First-principles data

Within PBEsol, SnGe15 [P3m1] is found to have a volume of 23.6 Å^3/atom.

Within PBE, K<sub>2</sub>CdHgCl<sub>6</sub> [P4/mmm, no. 123] (under 1.5 GPa pressure) is found to have a calculated direct gap E<sub>g</sub>,dir of 1.812 eV.

AuAgI2 [R3m] was studied in PBEsol, where its volume equals 33.4 Å^3/atom.

Within PBE, a sheet of WSSe (remark: doubtful) is found to have an ionization potential (IP) of 5.78 eV.

As measured, unstrained WS2 (P63/mmc) has a volume of 17.68 Å³/atom (diffraction). Within SevenNet-l3i5+D3(BJ) (machine-learned potential), 2H-WS<sub>2</sub> ([11-20] axis strained uniaxially by -0.75%) is found to have a volume of 17.5 Å^3/atom.

Within PBE0, ScInSiGeO<sub>7</sub> [P1, no. 1] is found to have a calculated direct gap E<sub>g</sub>,dir of 5.889 eV.

Within MEAM (force field), MnFeCo<sub>2</sub> [P2/m, no. 10] ([100] axis strained uniaxially by +1%) is found to have a volume of 11.4 Å^3/atom.

Within MACE-MPA-0 (machine-learned potential), CaMnSbBr [Pmm2, no. 25] (remark: not the ground state) is found to have a Voigt–Reuss–Hill shear modulus of 12.89 GPa, an isotropic Young's modulus in the Voigt–Reuss–Hill (VRH) scheme of 34.45 GPa, a Poisson's ratio from the Hill-averaged bulk and shear moduli of 0.336, a longitudinal wave velocity of the polycrystalline aggregate of 3.537 km s⁻¹, a polycrystalline shear wave velocity of 1.757 km s⁻¹ and a Debye temperature from elastic constants of 190.0 K.

Within PBE, PbVO<sub>2</sub>S [P4/mmm, no. 123] (under 6 GPa pressure) is found to have a relative volume change of -4.842 %.

Within WC, AgCuHgI4 [P222] (remark: doubtful: it includes the strain energy of another functional's geometry) is found to have an E<sub>form</sub> of -0.38 eV per atom.

Within PET-MAD-S 1.6 (machine-learned potential), a sheet of In<sub>2</sub>GaAlSe<sub>6</sub> (ε<sub>biax</sub> = +1.5% in plane) is found to have an energy difference ΔE with respect to the unstrained lattice of 2.248 meV/atom and an average in-plane stress (tensile positive) of 0.509 N/m.

In experiments on SiO2 (phase not stated), the band gap is 9.2 eV. α-cristobalite SiO<sub>2</sub> [P4<sub>1</sub>2<sub>1</sub>2, no. 92] was studied in r2SCANh, where its calculated energy gap equals 7.15 eV.

Within PET-OMat-S (machine-learned potential), Zn6SeS2Te3 [P31m] is found to have a Voigt–Reuss–Hill shear modulus of 22.51 GPa, an isotropic Young's modulus in the Voigt–Reuss–Hill (VRH) scheme of 58.93 GPa, a C11 of 83.58 GPa, a C12 of 40.08 GPa, a C13 of 28.38 GPa and a C33 of 102.7 GPa.

BaTiS<sub>3</sub> [Amm2, no. 38] was studied in LDA, where its E<sub>form</sub> equals -1.83 eV per atom.

Within PBE0@PBE, Ru4Ge3Si [R3] (-1.5% biaxial strain in the (0001) plane) (remark: doubtful: the step to a band edge, which was taken from another method's bands, may not hold here) is found to have a calculated direct gap E<sub>g</sub>,dir of 0.841 eV.

Within PBE, Hf<sub>3</sub>Nb<sub>2</sub>Te<sub>10</sub> [P-3m1, no. 164] (remark: doubtful: it includes the strain energy of another functional's geometry) is found to have an E<sub>form</sub> of -0.63 eV per atom.